- Fe₂Ga₂S₅ (P3̄m1): LDA (remark: not the ground state) spin polarization near the Fermi level -59.08 %, maximum site-projected spin moment 3.009 μB
- LuCo₄Au (F4̄3m): r²SCAN+rVV10 spin polarization near the Fermi level -67.96 %, maximum site-projected spin moment 1.827 μB
- Ta3Cr (P4/mmm), on the lattice of Ta3W: r²SCAN spin polarization near the Fermi level -36.00 %, maximum site-projected spin moment 2.110 μB
- spinel CuGa2O4 (Fd-3m): r²SCAN spin polarization near the Fermi level -97.25 %, maximum site-projected spin moment 0.659 μB
- Mn₂CoSn (F4̄3m), -1% equibiaxial strain in (111): HSE06 (remark: doubtful: the run may have ended in a false, metastable or unconverged electronic or spin state) spin polarization near the Fermi level 0.20 %, maximum site-projected spin moment 4.010 μB
- ZrMoS₃Te (P3m1): rVV10 spin polarization near the Fermi level 46.45 %
- gamma′-Ni₃Al (Pm3̄m), +3.6% equibiaxial strain in (110): WC (remark: doubtful: the smearing may have much effect on the result) spin polarization near the Fermi level -37.29 %, maximum site-projected spin moment 0.244 μB [experimental value: unstrained Ni3Al (cubic Cu3Au type (L1_2), Pm-3m): ordered moment 0.075 μB (for Ni, magnetisation)]
- Co₇Cu (Fm3̄m): LDA spin polarization near the Fermi level -64.40 %, maximum site-projected spin moment 1.541 μB
- VFeSb (P6₃/mmc), uniaxial strain ∥ [11̄00]: +3%, transverse dimensions constant: HISS (remark: doubtful) spin polarization near the Fermi level 16.30 %, maximum site-projected spin moment 2.575 μB
- V₂Ag₃Au₅ (Amm2): r²SCAN spin polarization near the Fermi level 18.46 %, maximum site-projected spin moment 2.209 μB
- RuPdNi₂ (P4/mmm), using the MnPdNi₂ cell parameters: HISS spin polarization near the Fermi level -48.12 %, maximum site-projected spin moment 2.730 μB
- PrAuSi (P6₃mc): PBEsol spin polarization near the Fermi level 94.44 %, maximum site-projected spin moment 1.937 μB